{"compound": "CoNbSe4", "system": "2D sheet", "method": "DFT-PBEsol", "E_vac − EF [eV]": 4.76}
{"compound": "Sc3GaC", "space_group": "Pm-3m", "method": "DFT-PBEsol", "remark": "without LO-TO splitting", "highest phonon wavenumber at q = 0 (without LO–TO splitting) [cm⁻¹]": 490}
{"compound": "MnRu3", "space_group": "No. 194", "method": "DFT-PBEsol", "DOS within ~0.2 eV of EF [states/eV per atom]": 0.931}
{"compound": "BaPbHf2O6", "space_group": "Pmm2", "method": "DFT-PBE", "electron effective mass [mₑ]": 0.85}
{"compound": "Y2OTe2", "space_group": "No. 187", "system": "+1% strain applied along the [0001] axis", "method": "SevenNet-0+D3(BJ) (machine-learned potential)", "E(ε) − E(0) [meV/atom]": 1.064, "uniaxial normal stress (compression negative) [GPa]": 1.269}
{"compound": "FeCoPd2", "space_group": "Fm-3m", "method": "PET-OMat-S (machine-learned potential)", "V/N [Å^3/atom]": 13.8}
{"compound": "InAlO3", "space_group": "No. 12", "method": "MACE-MPA-0 (machine-learned potential)", "V/N [Å^3/atom]": 12.2}
{"compound": "SrPbTiSnO6", "space_group": "P42/mmc", "method": "mBJ", "electron effective mass [mₑ]": 0.40}
{"compound": "WAl2NbCo8", "space_group": "No. 156", "method": "DFT-PBE", "theoretical E_gap [eV]": 0.00}
{"compound": "copper indium oxide", "space_group": "No. 156", "system": "uniaxially strained by +3% along [0001], zero transverse strain", "method": "PBE+D3(BJ)", "theoretical E_gap [eV]": 0.00}
{"compound": "Ru2NiSi6", "space_group": "No. 164", "method": "DFT-PBE", "ΔEf [eV/atom]": -0.30}
{"compound": "CaPd2As2", "space_group": "I4/mmm", "system": "+3% biaxial strain in the (001) plane, other dimensions held", "method": "DFT-PBE", "DOS within ~0.2 eV of EF [states/eV per atom]": 0.420, "E(ε) − E(0) [meV/atom]": 17.74, "direction-averaged in-plane stress σip (positive for tension) [GPa]": 4.421}
{"compound": "Bi5AsSe4Te5", "space_group": "P3m1", "method": "r2SCAN+D3(BJ)", "remark": "doubtful: the gap is so narrow that the bands may be inverted", "electron effective mass [mₑ]": 0.35}
{"compound": "ordered Hf0.5Zr0.5O2", "space_group": "No. 115", "system": "under biaxial strain of +2.4% in the (001) plane", "method": "BLYP", "theoretical min. direct gap [eV]": 3.926}
{"compound": "Al4ZrC4", "space_group": "No. 164", "system": "P = 12 GPa", "method": "DFT-PBE", "DOS within ~0.4 eV of EF [states/eV per atom]": 0.120}
{"compound": "Cs2SnClI5", "space_group": "No. 107", "system": "P = 4 GPa", "method": "PW91", "V/N [Å^3/atom]": 35.9}
{"compound": "trisodium antimonate", "space_group": "No. 217", "method": "DFT-r2SCAN", "V/N [Å^3/atom]": 13.3, "measured": "Na3SbO4 (P2/c): volume 12.21 Å³/atom (diffraction)"}
{"compound": "LiMnAs2O7", "space_group": "C2", "method": "PBE+U", "maximum atom-resolved spin moment [Bohr magnetons]": 3.850}
{"compound": "Cu5Co3", "space_group": "No. 187", "method": "EAM (force field)", "V/N [Å^3/atom]": 12.8}
{"compound": "CuZnAlAs2", "space_group": "No. 47", "method": "DFT-r2SCAN", "total DOS at the Fermi energy [states/eV per atom]": 0.437}
{"compound": "La2Ag3Au3Al4", "space_group": "Amm2", "method": "r2SCAN+D3(BJ)", "DOS within ~0.4 eV of EF [states/eV per atom]": 0.406}
{"compound": "Pb2CGe", "space_group": "No. 156", "method": "r2SCAN+D3(BJ)", "DOS within ~0.4 eV of EF [states/eV per atom]": 0.270}
{"compound": "KCuO", "space_group": "No. 216", "system": "constrained to the KNaO lattice", "method": "DFT-HSE06", "theoretical E_gap [eV]": 0.73}
{"compound": "HfSiC2", "space_group": "No. 186", "method": "SevenNet-0 (machine-learned potential)", "V/N [Å^3/atom]": 12.8}
{"compound": "YInN2", "space_group": "No. 123", "method": "DFT-PBE", "volumetric mass density [g/cm3]": 6.832, "average nearest-neighbor distance [Å]": 2.414, "a [Å]": 3.415, "lattice constant c [Å]": 4.831, "average distance from the Y site to its 6 nearest neighbors [Å]": 2.415}
{"compound": "Fe2PtNi", "space_group": "No. 65", "method": "DFT-PBEsol", "total magnetic moment per atom [μ_B/atom]": 1.59}
{"compound": "ordered VTa0.5Nb0.5O4", "space_group": "No. 44", "system": "-2.4% strain applied along the [010] axis", "method": "DFT-PBE", "a [Å]": 6.677, "b-axis lattice constant [Å]": 6.530, "lattice constant c [Å]": 6.069, "volumetric mass density [g/cm3]": 6.322, "average nearest-neighbor distance [Å]": 1.965, "distance from vanadium to the closest atom in its first coordination shell [Å]": 1.937}
{"compound": "hexagonal trirubidium antimonide", "method": "DFT-r2SCAN", "V/N [Å^3/atom]": 49.4}
{"compound": "In3AlSbAs3", "space_group": "P3m1", "method": "DFT-PBEsol", "lowest optical phonon frequency at Γ (imaginary shown as negative) [cm⁻¹]": 29.09}
{"compound": "ordered Sn0.5Si0.5S0.5Se1.5", "system": "2D sheet, biaxial strain ε∥ = -1.2%", "method": "DFT (LDA)", "remark": "doubtful", "E_vac − EF [eV]": 5.71}
{"compound": "PdCo", "space_group": "P-3m1", "system": "-3% biaxial strain in the (0001) plane", "method": "DFT-PBE", "remark": "not the ground state", "a [Å]": 2.608, "lattice constant c [Å]": 8.721, "volumetric mass density [g/cm3]": 10.69, "average nearest-neighbor distance [Å]": 2.516, "distance from palladium to the closest atom in its first coordination shell [Å]": 2.608, "maximum distance from Pd to its first-shell neighbors [Å]": 2.890}
{"compound": "CdZnS2", "space_group": "P3m1", "system": "on the lattice of CdZnSe2", "method": "MACE-MPA-0 (machine-learned potential)", "lowest optical phonon frequency at Γ (imaginary shown as negative) [cm⁻¹]": 54.60}